{"compound": "Co6PtGe4 (cobalt platinum germanide)", "space_group": "P3m1, No. 156", "method": "r2SCAN", "near-Fermi-level density of states (DOS, window half-width ≈ 0.4 eV) [states/eV per atom]": 0.698, "spin polarization near the Fermi level [%]": -40.68, "maximum local spin moment [μB]": 1.875}
{"compound": "intermetallic Fe4Co3Pd", "space_group": "I4/mmm, No. 139", "method": "PBEsol+DMFT", "max. long-lived d moment (PM state) [μB]": 2.306, "maximum short-time (τ = 0) d-shell moment [μB]": 2.625}
{"compound": "KAt", "space_group": "P63/mmc, No. 194", "method": "r2SCAN", "cell volume per atom [Å^3/atom]": 60}
{"compound": "LaSe2 (lanthanum selenide)", "space_group": "P4/nmm, No. 129", "method": "PBEsol+SOC", "near-Fermi-level density of states (DOS, window half-width ≈ 0.2 eV) [states/eV per atom]": 0.180}
{"compound": "intermetallic TiTa2Mo", "space_group": "P4/mmm, No. 123", "method": "r2SCAN", "near-Fermi-level density of states (DOS, window half-width ≈ 0.4 eV) [states/eV per atom]": 1.221, "energy relative to the Fm-3m ordering [meV atom⁻¹]": -17.82}
{"compound": "LuV4Cu3O12 (lutetium vanadium copper oxide)", "space_group": "Im-3, No. 204", "method": "r2SCAN", "near-Fermi-level density of states (DOS, window half-width ≈ 0.4 eV) [states/eV per atom]": 0.340, "spin polarization near the Fermi level [%]": 98.65, "maximum local spin moment [μB]": 0.920}
{"compound": "C14H8S6", "space_group": "P21/c, No. 14", "system": "at 2 gigapascals", "method": "rVV10", "remark": "without LO-TO splitting", "maximum zone-center phonon frequency (no LO-TO splitting) [cm^-1]": 3213}
{"compound": "CTe2", "space_group": "Pbcn, No. 60", "system": "at 0.5 gigapascals", "method": "LDA", "harmonic mean of the directional hole effective masses [mₑ]": 0.202}
{"compound": "CdHgZn2Te4 (cadmium mercury zinc telluride)", "space_group": "Cm, No. 8", "system": "(001) biaxial strain, ε = +0.5%", "method": "PET-OMat-S (machine-learned potential)", "cell volume per atom [Å^3/atom]": 33}
{"compound": "ZrSe2", "space_group": "R-3m", "method": "HSE06+D3(BJ)", "computed Eg (direct) [eV]": 1.849, "measured": "ZrSe2 (P-3m1): smallest direct gap 1.61 eV"}
{"compound": "TaTe2", "space_group": "R3m", "system": "at 6 GPa", "method": "HSE06+D3(BJ)", "single-crystal elastic constant C13 [GPa]": 42.42, "single-crystal elastic constant C33 [GPa]": 188.2, "single-crystal elastic constant C44 [GPa]": 54.41, "ν_VRH": 0.238}
{"compound": "BaZn3Si (barium zinc silicide)", "space_group": "P4/nmm, No. 129", "method": "r2SCAN", "D_calc [g/cm^3]": 5.642, "average nearest-neighbor distance [Å]": 2.711, "unit-cell edge length a [Å]": 6.062, "c-axis length [Å]": 5.791, "average Zn-site bond length (first coordination sphere) [Å]": 2.547}
{"compound": "Sr2ZrSnO6 (strontium zirconium tin oxide)", "space_group": "C2/m, No. 12", "method": "r2SCAN", "D_calc [g/cm^3]": 5.877, "average nearest-neighbor distance [Å]": 2.153, "unit-cell edge length a [Å]": 9.970, "cell parameter along the b axis [Å]": 5.773, "c-axis length [Å]": 5.799, "conventional unit cell angle β [°]": 125.4}
{"compound": "W3Si2", "space_group": "P4/mbm", "method": "optB88-vdW", "cell volume per atom [Å^3/atom]": 15}
{"compound": "In4Al2P3As3", "space_group": "P3m1", "method": "GAM", "compression modulus [GPa]": 55}
{"compound": "BaZnO2 (barium zinc oxide)", "space_group": "P3121, No. 152", "system": "(10-10) biaxial strain, ε = -2.4%", "method": "PBEsol", "remark": "doubtful", "harmonic mean of the directional hole effective masses [mₑ]": 2.608}